[SevenNet-0 (machine-learned potential)] La4O3 (space group I4/mmm), ε_biax = -1% in the (001) plane: elastic strain energy = 2.268 meV atom⁻¹, avg. in-plane stress (+ = tension) = -1.871 GPa
[vdW-DF3-opt2] AsOF (space group Pnma): relative energy E_rel (reference: P21 structure) = 20.17 meV atom⁻¹
[PBEsol] FePd6Ni2 (space group Fmmm), ε_biax = -1.2% in the (001) plane: average volume per atom = 13 Å3/atom
[HSEsol] PtCd2Ag2 (space group Cm): electronic DOS in a window of about ±0.2 eV centered on the Fermi energy = 0.268 states/eV per atom
[LDA] PbSn2Te3 (space group P-3m1): average volume per atom = 31 Å3/atom
[LAK] C2H10N2O5 (space group P21212), at a pressure of 4 GPa: CBM effective mass = 1.49 m₀
[r2SCAN+D3(BJ)] ordered Hf0.5Zr0.5S1.25Te0.75 (space group Pm), -3.6% axial strain in the [001] direction: maximum first-shell Hf–neighbour separation r_max = 2.867 Å, average strain perpendicular to the loading direction = 0.863 %
[HSE06] BaGe3O4 (space group P-62c), ε_biax = +0.8% in the (10-10) plane: calculated direct band gap = 3.126 eV
[HSE06+D3] C6H6AlIO2 (space group P-1): density ρ = 2.209 g/cm3, average nearest-neighbor distance = 1.201 Å, lattice parameter a = 5.265 Å, length of lattice vector b = 7.713 Å, c-axis lattice parameter = 10.16 Å, average of the 2 shortest interatomic distances from the Al site = 1.708 Å
[HSE06] Pd3P2O8 (space group P-1): bulk modulus = 58 GPa
[HISS] SrLa3Mg4 (space group P4/mmm): calculated E_gap = 0.0 eV
[TASK] CsYHgSe3 (space group Cmcm), +0.75% axial strain in the [010] direction: CBM effective mass = 0.39 m₀
[PBEsol+SOC] PdCu4Ag (space group F-43m): electronic DOS in a window of about ±0.2 eV centered on the Fermi energy = 0.411 states/eV per atom
[PBEsol] CaIn (space group Pm-3m): bulk modulus = 38 GPa
[MACE-MPA-0 (machine-learned potential)] LaHfNbO6 (space group P312) (remark: without LO-TO splitting): maximum zone-center phonon frequency (no LO-TO splitting) = 684 cm⁻¹
[PBEsol] Ir2AuCu21 (space group P2/m): electronic DOS in a window of about ±0.4 eV centered on the Fermi energy = 0.461 states/eV per atom
[HSE06] CaSiP2O8 (space group C2/c): calculated E_gap = 7.7 eV
[rev-vdW-DF2+SOC] YNi (space group P63/mmc): calculated E_gap = 0.0 eV
[LDA] AuZn5 (space group Cmmm): electronic DOS in a window of about ±0.2 eV centered on the Fermi energy = 0.286 states/eV per atom
[PET-OMat-S (machine-learned potential)] Zr2TiRh3 (space group Immm), +4.5% axial strain in the [001] direction: average volume per atom = 18 Å3/atom
[r2SCAN] Ba2IrCuAl4 (space group Amm2), under biaxial strain of +2.4% in the (100) plane, other dimensions fixed: average nearest-neighbor distance = 2.729 Å, shortest Ir–neighbor distance in the first coordination shell = 2.539 Å, maximum first-shell Ir–neighbour separation r_max = 2.560 Å
[rev-vdW-DF2] magnesium scandium sulfide (space group R-3m): formation energy per atom = -1.7 eV per atom
[HSE12] BaCuZnGe2 (space group I-4m2): calculated E_gap = 0.0 eV
[PBEsol] Ta5Cr2 (space group R-3m), ε_biax = -1.5% in the (0001) plane: average volume per atom = 16 Å3/atom
[PBEsol] tantalum(III) nitride (space group P-62m): electronic DOS in a window of about ±0.2 eV centered on the Fermi energy = 0.098 states/eV per atom
[HISS] FePdCu2 (space group I-4m2), spins up-up-down: electronic DOS in a window of about ±0.4 eV centered on the Fermi energy = 0.239 states/eV per atom, spin polarization P close to the Fermi level = -7.03 %, largest single-site spin moment (m_max) = 3.608 μ_B, energy relative to the FM-initialized state = 98.92 meV per Fe atom
[r2SCAN+rVV10] Sn2AlTaO6 (space group R-3), in the Ge2AlTaO6 lattice: mh* (harmonic average over directions) = 0.347 m₀
[LDA] C4H2N4S4 (space group C2/c), at a pressure of 1.5 GPa: mh* (harmonic average over directions) = 2.698 m₀
[HSE06] ZrPtAu7 (space group Imm2): calculated E_gap = 0.0 eV
[r2SCAN+rVV10] hydrogen chloride (space group Fm-3m), at a pressure of 1.5 GPa: average volume per atom = 11 Å3/atom; vs lab value: HCl (Cmc21) at ambient pressure: volume 19.77 Å³/atom (diffraction)
[GFN1-xTB (tight binding)] tungsten(IV) selenide (space group P-6m2), at a pressure of 2 GPa: mh* (harmonic average over directions) = 0.792 m₀; vs lab value: WSe2 (2H (Bernal-stacked) bilayer, P63/mmc): hole mass 0.38 m_e (few layers, 2 layers, scanning SET compressibility)
[TASK] B6As5Sb (space group Pm), ε_biax = -1% in the (100) plane: CBM effective mass = 0.28 m₀